When Cd substituting for Cu in a sheet of CuC4N2H4Cl2 (1 in 4) is calculated with HSE06, the ionization energy is 6.94 eV.
When Na$_{2}$CdBr$_{4}$ in Cmmm is calculated with PBEsol, the B$_{0}$ is 15 GPa.
When HgPb$_{2}$Br$_{4}$ in C2/m is calculated with r2SCAN, the lattice constant a is 16.51 Å, the lattice constant b is 4.453 Å, the lattice parameter c is 8.155 Å, the crystallographic density D$_{x}$ is 5.702 g/cm³, the mean nearest-neighbor separation is 3.031 Å and the β angle of the conventional unit cell is 114.8 degrees.
We ran optB88-vdW on BaMg$_{2}$AuZn in I4mm and found that its electronic density of states near the Fermi level (within about 0.2 eV) is 0.674 states/eV per atom.
When a neutral Rh vacancy in LaRh2B2N in I4/mmm (30-atom cell, from the pure elements) is calculated with SG4 (remark: doubtful: it includes the strain energy of another functional's geometry), the E$_{f}$ is 3.25 eV.
We ran r2SCAN+D3(BJ) on Ga$_{2}$AlInSe$_{6}$ in Cm and found that its CBM effective mass is 0.17 m_e.
We ran PBEsol on S substituting for Cl in Cs$_{2}$TaClBr$_{5}$ in I4mm (1 of 4 replaced) and found that its ΔE$_{sub}$ is 0.32 eV.
We ran r2SCAN+D3(BJ)-ATM on the (010) surface of In3Ga2P5 in Imm2 (10.1 Å film) and found that its ionization energy is 5.20 eV.
When an isolated sheet of RhNi$_{3}$Se$_{8}$ in P-3m1 (1-layer) is calculated with HSE06+D3(BJ), the electron work function is 5.69 eV.
When the (100) surface plane of BaSrW$_{2}$O$_{8}$ in I-4m2 (7.8 Å thick film) is calculated with PBEsol, the ionization energy is 7.27 eV.
When neutral Bi on the Ag site in Pd$_{5}$Ag$_{2}$Bi in C2/m (cell size N$_{atoms}$ = 32) is calculated with r2SCAN, the mean outward NN displacement Δr around the defect is 0.033 Å and the displacement d$_{max}$ of the most displaced host atom is 0.108 Å.
We ran PBEsol on Ti$_{2}$CoNiSi$_{2}$ in Pmc2$_{1}$ and found that its volume per atom is 12.7 Å^3/atom.
We ran PET-MAD-S 1.6 (machine-learned potential) on CdHg3Se4 in P-43m and found that its volume per atom is 29.6 Å^3/atom.
When ScCl3 in R-3 is calculated with r2SCAN+D3(BJ), the volume per atom is 25.5 Å^3/atom. In the lab, it shows a volume of 26.11 Å³/atom (293 K, diffraction).
When the (100) surface plane of YNiGe$_{2}$ in Cmcm (10.1 Å thick film) is calculated with LDA, the electron work function is 4.18 eV.
When BeP$_{2}$ in C2/c is calculated with PBEsol, the lattice constant a is 9.993 Å, the lattice constant b is 9.992 Å, the lattice parameter c is 7.867 Å and the β angle of the conventional unit cell is 108.5 degrees.